Computed values

| Compound | Symmetry | Case | Method | Remark | Result | experiment |
|---|---|---|---|---|---|---|
| cubic MnFeCoSn | F-43m | uniaxial [110] strain of -2.25%, laterally clamped | DFT-PBEsol | - | DOS near E_F (about ±0.2 eV) 0.768 states/eV per atom; mean magnitude of the group velocity on the Fermi surface 1.603 10⁵ m/s; degree of spin polarisation around E_F 73.63 %; largest atomic spin magnetic moment 2.775 μB; strain energy per atom 7.151 meV/atom; uniaxial stress (tension positive) -8.154 GPa | - |
| cubic VPtSi | F-43m | with the lattice vectors of VNiSi | DFT-PBE | - | DOS near E_F (about ±0.2 eV) 0.682 states/eV per atom; mean magnitude of the group velocity on the Fermi surface 2.162 10⁵ m/s; degree of spin polarisation around E_F 67.77 %; largest atomic spin magnetic moment 0.818 μB | - |
| hexagonal FeGe | P6/mmm | - | DFT-PBE | - | DOS near E_F (about ±0.2 eV) 0.706 states/eV per atom; degree of spin polarisation around E_F -41.89 %; largest atomic spin magnetic moment 1.536 μB | ordered moment 1.7 μB (hexagonal, for Fe, neutron diffraction) |
| tetragonal InGa2Bi3 | I-4m2 | biaxially strained by +3% in the (001) plane | DFT-r2SCAN | - | DOS near E_F (about ±0.2 eV) 0.106 states/eV per atom | - |
| InGaCuO4 | R3m | +2% uniaxial strain along [0001] | PW91 | - | DOS near E_F (about ±0.2 eV) 0.377 states/eV per atom; degree of spin polarisation around E_F -81.91 %; largest atomic spin magnetic moment 0.602 μB | - |
| IrAsI | - | two-dimensional (2D) nanosheet, isotropic in-plane strain of -1.5% | DFT-PBE | - | DOS near E_F (about ±0.2 eV) 0.818 states/eV per atom | - |
| ε-TaN | P-62m | biaxially strained by -0.75% in the (10-10) plane | r²SCAN+rVV10 | - | DOS near E_F (about ±0.2 eV) 0.084 states/eV per atom | - |
| trigonal NbW3CrN5 | P3m1 | biaxially strained by -1.5% in the (0001) plane | DFT-PBEsol | - | DOS near E_F (about ±0.2 eV) 0.558 states/eV per atom; degree of spin polarisation around E_F 15.08 % | - |
| Co | Fm-3m | - | DFT-r2SCAN | - | DOS near E_F (about ±0.2 eV) 0.643 states/eV per atom; mean magnitude of the group velocity on the Fermi surface 5.385 10⁵ m/s; degree of spin polarisation around E_F -60.84 %; G_VRH 110.7 GPa; polycrystalline Young's modulus (Hill) 283.7 GPa; elastic modulus C11 291.8 GPa | Young's modulus 199.7 GPa (β (fcc), 298 K), C11 225 GPa (298 K); Co (P63/mmc): shear modulus 78 GPa |
| tetragonal CrSi2 | I4/mmm | - | r²SCAN+rVV10 | doubtful | DOS near E_F (about ±0.2 eV) 0.057 states/eV per atom | - |
| simple cubic Sb | - | - | DFT-PBE | doubtful | DOS near E_F (about ±0.2 eV) 0.498 states/eV per atom | - |
| orthorhombic W2O5 | Cmmm | biaxially strained by +0.5% in the (001) plane | rev-vdW-DF2 | - | DOS near E_F (about ±0.2 eV) 0.268 states/eV per atom; strain energy per atom 0.924 meV/atom; average in-plane stress (σ_xx + σ_yy)/2 (tensile > 0) 2.591 GPa | - |